First-principles data

According to HSE06, Dy3BiO4Cl4 (Amm2) (remark: 4f levels left out) has a calculated band gap of 5.36 eV. At the r²SCAN+rVV10 level, NbMo3 (Fm-3m) shows a calculated band gap of 0.00 eV. According to HSE06, GeSiTe3 (P-31m) has a calculated band gap of 0.00 eV. According to DD-r²SCANH, I3 Nd1 Y1 (C2/m) (remark: 4f levels left out) has a calculated band gap of 1.05 eV. At the r²SCANh level, Au1 Lu1 O2 (R-3m) shows a calculated band gap of 3.52 eV. At the HSE06 level, P2 Sr3 (I-42d) shows a calculated band gap of 0.66 eV. At the HSEsol level, hexagonal Li2O2 (P63/mmc) shows a calculated band gap of 4.74 eV. As measured, it has an optical gap of 3.0 eV (powder, 295 K, UV/Vis diffuse reflectance). At the HSE06 level, CdInAsS (Pmn21) shows a calculated band gap of 0.85 eV. According to HSE06+D3, PbSnO3 (R-3) has a calculated band gap of 2.02 eV. When PbSnO3 (Fd-3m) is measured, the band gap is 2.8 eV (powder, UV-vis diffuse reflectance). At the DD-r²SCANH with spin-orbit coupling level, α-SrAl2O4 shows a calculated band gap of 8.08 eV. As measured, it has an optical gap of 6.5 eV (onset of fundamental absorption in VUV spectra). At the optB86b-vdW level, Cu1 Sr1 (P63/mmc) shows a calculated band gap of 0.00 eV. According to r²SCAN+U, MnZrO3 (R3c) has a calculated band gap of 3.64 eV. At the r²SCANh level, Na2 O7 W2 (Cmc21) shows a calculated band gap of 3.47 eV. According to HSEsol, Be4 Cd1 Te5 (I-4m2) has a calculated band gap of 2.34 eV. At the r²SCAN level, Sn8Te7Se (R3m) shows a calculated band gap of 0.09 eV. According to HSE06, ordered Mg0.75Hg0.25Te (I-42m) has a calculated band gap of 2.30 eV. According to r²SCAN, C1 Er2 Sn1 (Pmma) (nonmagnetic calculation) (remark: 4f levels left out) has a calculated band gap of 0.00 eV. At the r²SCANh level, Ge1 Hg3 O4 (P1) shows a calculated band gap of 3.11 eV. At the G0W0 with spin-orbit coupling level, Lu2 Te3 (Fddd) shows a calculated band gap of 1.21 eV. At the HSE06 level, Ca1 O6 Sn1 Ti2 (Pmn21) shows a calculated band gap of 2.07 eV. According to HSE06+D3, Ag1 S2 Sb1 (Pnma) has a calculated band gap of 2.11 eV. Experimentally, Ag1 S2 Sb1 (phase not stated) has a band gap of 1.73 eV. At the r²SCAN+rVV10 level, Rb2 Te3 Zr1 (P21/c) shows a calculated band gap of 0.52 eV. According to HSE06, Ba3 P6 Si4 (P21/m) has a calculated band gap of 1.06 eV. At the rev-vdW-DF2 level, TiP-type HfAs (P63/mmc) shows a calculated band gap of 0.00 eV.